Simulation summary

Experimentally, SnS (Fm-3m) has a volume of 24.39 Å³/atom (diffraction). We ran PW91 on rock-salt SnS (Fm-3m) and found that its volume is 25 Å³/atom.

We ran EAM (force field) on Mo2Pt6W (C2/m, No. 12) (-1.6% [001] uniaxial strain) and found that its volume is 16 Å³/atom.

We ran PET-MAD-S 1.6 (machine-learned potential) on Ga5PSb4 (I-4, No. 82) and found that its volume is 27 Å³/atom.

We ran LDA on Bi4INO4 (C2/m, No. 12) and found that its volume is 18 Å³/atom.

When 2H-aluminum phosphide (+2% [1-100] uniaxial strain) is calculated with GGA-PBE, the volume is 21 Å³/atom.

We ran r²SCAN on SnHgS2 (P-4m2) and found that its volume is 30 Å³/atom.

When Zn2SSe (P3m1) (+2.4% biaxial strain in the (0001) plane) is calculated with PET-OMAD-S (machine-learned potential), the volume is 21 Å³/atom.

We ran GGA-PBE on InO6Sc3 (Pm, No. 6) and found that its volume is 13 Å³/atom.

We ran GGA-PBE on MnNi9Pt2 (P4/mmm, No. 123) and found that its volume is 12 Å³/atom.

We ran PBE+D3(BJ) on In4GaBi5 (R3m) (+0.75% biaxial strain in the (0001) plane) and found that its volume is 38 Å³/atom.

When orthorhombic perovskite calcium hafnate (ε_biax = +0.5% in the (100) plane) is calculated with LDA, the volume is 12 Å³/atom.

Experimentally, unstrained O7Sr3Ti2 (I4/mmm) has a volume of 12.92 Å³/atom (diffraction). When Ruddlesden–Popper O7Sr3Ti2 (ε_biax = -2% in the (001) plane) is calculated with PET-OMAD-S (machine-learned potential), the volume is 12 Å³/atom.

When AlN4Sc3 (P2_1/m, No. 11) is calculated with GGA-PBEsol, the volume is 11 Å³/atom.

Experiment gives unstrained TiO2 (P42/mnm) a volume of 10.39 Å³/atom (diffraction). When titanium dioxide-II (Pbcn, No. 60) (-1% [010] uniaxial strain) is calculated with SevenNet-0 (machine-learned potential), the volume is 10 Å³/atom.

We ran GGA-PBE on Ag2PbS4Zn (I-42m, No. 121) (ε_biax = +2.4% in the (100) plane) and found that its volume is 25 Å³/atom.

When AgF2HLi2 (P-3m1, No. 164) (ε_biax = -3% in the (0001) plane) is calculated with PET-MAD-S 1.6 (machine-learned potential), the volume is 10 Å³/atom.

When Al2O6SrTi (P4/mmm, No. 123) is calculated with GGA-PBE, the volume is 10 Å³/atom.

Experiment gives MnGeO3 (Pbca) a volume of 12.07 Å³/atom (diffraction). We ran GGA-PBE on manganese metagermanate (R3c, No. 161) and found that its volume is 10 Å³/atom.

As measured, BN (F-43m) has a volume of 5.91 Å³/atom (diffraction). We ran r²SCAN+rVV10 on boron nitride (Fmm2, No. 42) and found that its volume is 9 Å³/atom.

We ran GGA-PBE on GeHg4Se8Sn (C2, No. 5) (+3.6% [010] uniaxial strain) and found that its volume is 30 Å³/atom.

We ran GFN1-xTB (tight binding) on CuPt-ordered AsGa2P and found that its volume is 23 Å³/atom.

When Ge4SSe2Te (Pm, No. 6) (ε_biax = -2% in the (001) plane) is calculated with rev-vdW-DF2, the volume is 24 Å³/atom.

When unstrained SiC (P3m1) is measured, the volume is 10.34 Å³/atom (diffraction). When 21R-silicon carbide (-0.75% [0001] uniaxial strain) is calculated with PET-OMat-S (machine-learned potential), the volume is 10 Å³/atom.

We ran LDA on Ba2NbS6Ti (P-3m1, No. 164) and found that its volume is 22 Å³/atom.